{"formula": "orthorhombic MgWO4", "sg": "Cmcm", "xc": "HSE06+BSE", "EB of the lowest-lying direct exciton [eV]": 2.347, "first bright exciton energy EX [eV]": 4.204, "real part of the complex refractive index at 589 nm with excitonic effects": 1.873, "experimental value": "MgWO4 (P2/c): refractive index = 2.016 (at 1064 nm, middle principal value, prisms)"}
{"formula": "tetragonal YBiO2I2", "sg": "P4mm", "xc": "HSE06+D3(BJ)", "mean atomic volume [Å^3/atom]": 23}
{"formula": "HfPtCuSi2", "sg": "I-4m2", "xc": "WC", "electronic DOS in a window of about ±0.2 eV centered on the Fermi energy [states/eV per atom]": 0.245}
{"formula": "cubic IrPtGe", "sg": "F-43m", "xc": "PET-OMat-S (machine-learned potential)", "min. optical phonon freq. at Γ (imag. as negative) [1/cm]": 153.9}
{"formula": "VRh3", "sg": "Pm-3m", "case": "+0.75% uniaxial strain along [111]", "xc": "HSE12", "electronic DOS in a window of about ±0.2 eV centered on the Fermi energy [states/eV per atom]": 0.340, "Fermi velocity averaged over the Fermi surface [10⁵ m/s]": 6.972, "energy difference ΔE with respect to the unstrained lattice [meV/atom]": 1.252, "uniaxial stress (tension positive) [GPa]": 4.056}
{"formula": "cubic Cs2NaIrCl6", "sg": "Fm-3m", "case": "+1.6% [110] uniaxial strain, lateral dimensions fixed", "xc": "r2SCAN", "energy difference ΔE with respect to the unstrained lattice [meV/atom]": 0.901, "uniaxial stress (tension positive) [GPa]": 0.635}
{"formula": "tetragonal Zn2GaPN4", "sg": "I-4", "xc": "PET-MAD-S 1.6 (machine-learned potential)", "elastic tensor component C44 [GPa]": 155.7, "isotropic Poisson ratio (VRH)": 0.261, "polycrystalline P-wave velocity [km/s]": 7.680, "transverse elastic wave velocity in the polycrystal [km/s]": 4.370, "Debye temperature from elastic wave velocities [K]": 658.6}
{"formula": "tetragonal LuPd2Ga2", "sg": "I4/mmm", "case": "with the lattice vectors of LuPd2Si2", "xc": "r2SCAN", "⟨dNN⟩ [Å]": 2.520, "⟨d⟩ from the Ga site to its 5 NNs [Å]": 2.409}
{"formula": "hexagonal SrLiSi", "sg": "P63/mmc", "xc": "PET-OMat-S (machine-learned potential)", "mean atomic volume [Å^3/atom]": 25}
{"formula": "triclinic InGaSb2O8", "sg": "P-1", "xc": "AM05", "electron effective mass m* [m0]": 0.21}
{"formula": "2H-YCuO2", "sg": "P63/mmc", "case": "+3.6% shear strain between [11-20] and [1-100]", "xc": "r2SCAN", "computed Eg^dir [eV]": 2.997}
{"formula": "orthorhombic GaAlB2Sb4", "sg": "Pmm2", "case": "biaxially strained by +3% in the (001) plane", "xc": "r2SCAN", "remark": "without LO-TO splitting", "highest phonon wavenumber at q = 0 (without LO–TO splitting) [1/cm]": 496}
{"formula": "HfSn2S6", "sg": "P-3m1", "case": "on the lattice of HfSn2Se6", "xc": "vdW-DF-cx", "computed Eg^dir [eV]": 1.470}
{"formula": "monoclinic K2Pb2Se3", "sg": "C2/m", "xc": "DD-PBE0", "computed E_gap [eV]": 2.0}
{"formula": "cubic Mg6HfO8", "sg": "Fm-3m", "xc": "r2SCAN", "density [g cm⁻³]": 4.784, "⟨dNN⟩ [Å]": 2.098, "cell length a [Å]": 8.563, "⟨d⟩ from the Mg site to its 6 NNs [Å]": 2.142}
{"formula": "orthorhombic Ti2NbRhAl4", "sg": "Pmmm", "xc": "r2SCAN", "mean atomic volume [Å^3/atom]": 15}